| formula | space group | system | theory | remark | result | measured |
|---|---|---|---|---|---|---|
| cubic TaOs2In | Fm-3m, No. 225 | - | HSE12s | - | lowest ω_opt(Γ) (< 0 if imaginary) 144.3 cm-1 | - |
| rock-salt lead monoselenide | - | - | r2SCAN+SOC | - | V/N 29.3 Å3/atom | volume = 28.71 Å³/atom (diffraction) |
| TiNb2N | P4/nmm | - | HSE06 | - | ΔHf -0.82 eV atom⁻¹ | - |
| rhombohedral PbSnSSe | R-3m, No. 166 | - | PET-MAD-S 1.6 (machine-learned potential) | - | G_Hill 24.84 GPa; Hill Young's modulus EH 64.11 GPa; C11 83.18 GPa; C12 29.55 GPa; C13 40.73 GPa; C33 70.26 GPa | - |
| Cu2HgGeS2Te2 | Fmm2 | - | PBEsol+D3(BJ) | - | DOS near EF (about ±0.2 eV) 0.098 states/eV per atom | - |
| rhombohedral Ga2SnGeSe2 | R3m, No. 160 | - | rVV10 | - | lowest ω_opt(Γ) (< 0 if imaginary) 40.07 cm-1 | - |
| tetragonal LaNiSi | I4_1md, No. 109 | - | r²SCAN | - | calculated density 6.115 g/cm³; mean nearest-neighbor separation 2.597 Å; a-axis length 4.192 Å; cell length c 13.95 Å; mean Si-site bond distance (CN = 3) 2.373 Å | a = 4.178, c = 14.066 Å (powder XRD) |
| monoclinic Sn2Pb2S2TeSe | Pm, No. 6 | [100] axis strained uniaxially by +1.2% | HSE06 | - | computed minimum direct band gap 1.301 eV | - |
| tetragonal Sc5Y3N8 | P4mm, No. 99 | - | WC | - | computed bandgap 0.00 eV | - |
| CoPd5 | P-62m | +2.25% biaxial strain in the (10-10) plane, other dimensions held | PBEsol | - | total magnetic moment per atom 0.65 μB per atom | - |
| Cu3Au-type Pd3Sn | - | (001) biaxial strain, ε = +3.6% | vdW-DF2 | - | energy relative to the unstrained structure 16.04 meV per atom; average of the two in-plane principal stresses (tension taken as positive) 3.716 GPa | - |
| rhombohedral CdSc4P4S | R3m, No. 160 | - | r²SCAN | without LO-TO splitting | highest phonon wavenumber at q = 0 (without LO–TO splitting) 398 cm-1 | - |
| cubic CrC (chromium monocarbide) | Fm-3m, No. 225 | (110) biaxial strain, ε = +1.6% | PBEsol | - | DOS near EF (about ±0.2 eV) 1.095 states/eV per atom; average electron speed at the Fermi level 2.675 10⁵ m/s; degree of spin polarisation around EF 41.71 %; maximum spin magnetic moment on a single atom 0.829 μ_B; energy relative to the unstrained structure 6.908 meV per atom; average of the two in-plane principal stresses (tension taken as positive) 7.775 GPa | - |
| Cd2Zn2SSe3 | P3m1 | - | PBEsol | - | ΘD (elastic) 224.6 K | - |
| TiNb3Pd8 | Immm | - | r2SCAN+SOC | - | DOS near EF (about ±0.4 eV) 0.525 states/eV per atom | - |
| cubic YGa3 | Pm-3m, No. 221 | - | PBEsol | - | DOS near EF (about ±0.2 eV) 0.396 states/eV per atom; average electron speed at the Fermi level 7.784 10⁵ m/s; G_Hill 43.82 GPa; Hill Young's modulus EH 110.3 GPa; C11 132.8 GPa; C12 48.04 GPa | - |
| gamma-InSe | R3m | - | vdW-DF-C09 | - | computed minimum direct band gap 0.192 eV | smallest direct gap = 1.35 eV (rhombohedral) |
| Zr4AsP3Te2Se2 | P1 | - | r²SCAN | - | calculated density 6.264 g/cm³; mean nearest-neighbor separation 2.670 Å; a-axis length 6.345 Å; lattice parameter b 6.346 Å; cell length c 7.349 Å; average distance from As to its 6 nearest neighbors 2.764 Å | - |
| tetragonal Hf2RhAu3 | P4mm, No. 99 | [110] axis strained uniaxially by -1% | SevenNet-0 (machine-learned potential) | - | V/N 18.1 Å3/atom | - |
| trigonal Cd3ZnS3Te | P3m1, No. 156 | - | HISS | - | computed bandgap 0.98 eV | - |
| ZrVIr | Imma | - | optB88-vdW | - | computed bandgap 0.00 eV | - |
| orthorhombic WSi3C4 | Amm2, No. 38 | - | r²SCAN | without LO-TO splitting | highest phonon wavenumber at q = 0 (without LO–TO splitting) 842 cm-1 | - |
| tetragonal TaW5Rh2 | P-4m2, No. 115 | - | HSE03+SOC | - | DOS near EF (about ±0.2 eV) 0.794 states/eV per atom | - |
| tetragonal YPt4CuGa2 | P4/mmm, No. 123 | - | AM05 | doubtful: it includes the strain energy of another functional's geometry | ΔHf -0.64 eV atom⁻¹ | - |
| trigonal BeZnSe2 | P3m1, No. 156 | [0001] axis strained uniaxially by -1.5% | OFR2 | - | energy relative to the unstrained structure 2.041 meV per atom; σ (uniaxial, tension positive) -2.130 GPa | - |
| BaAg2SiS4 | I222 | - | mTASK | - | harmonic mean of the directional hole effective masses 0.471 m0 | - |
| BeMg3Se4 | I-42m | on the lattice of BeMg3S4 | PBEsol | without LO-TO splitting | highest phonon wavenumber at q = 0 (without LO–TO splitting) 573 cm-1 | - |
| hexagonal MoSi2 (moly disilicide) | P6_222, No. 180 | constrained to the CrSi2 lattice | LDA | - | DOS near EF (about ±0.2 eV) 0.026 states/eV per atom | - |
| tetragonal CuInSiSe4 | I-4, No. 82 | - | r²SCAN | without LO-TO splitting | highest phonon wavenumber at q = 0 (without LO–TO splitting) 415 cm-1 | - |
| rhombohedral InGaAl3Sb5 | R3m, No. 160 | - | PET-MAD-S 1.6 (machine-learned potential) | - | lowest ω_opt(Γ) (< 0 if imaginary) 30.83 cm-1 | - |
| TiAuZn4 | P6/mmm | on the lattice of ZrAuZn4 | r²SCAN | - | ρab (phonon-limited, 300 K) 38.30 micro-ohm cm; e-ph resistivity at 300 K (I ∥ c) 23.61 micro-ohm cm; λe-ph 0.566; conduction-electron mean free path at 300 K 4.067 nm | - |
| chalcopyrite AgInSe2 | I-42d | - | HSE06 | - | computed minimum direct band gap 0.873 eV | band gap = 1.24 eV (chalcopyrite, 300 K) |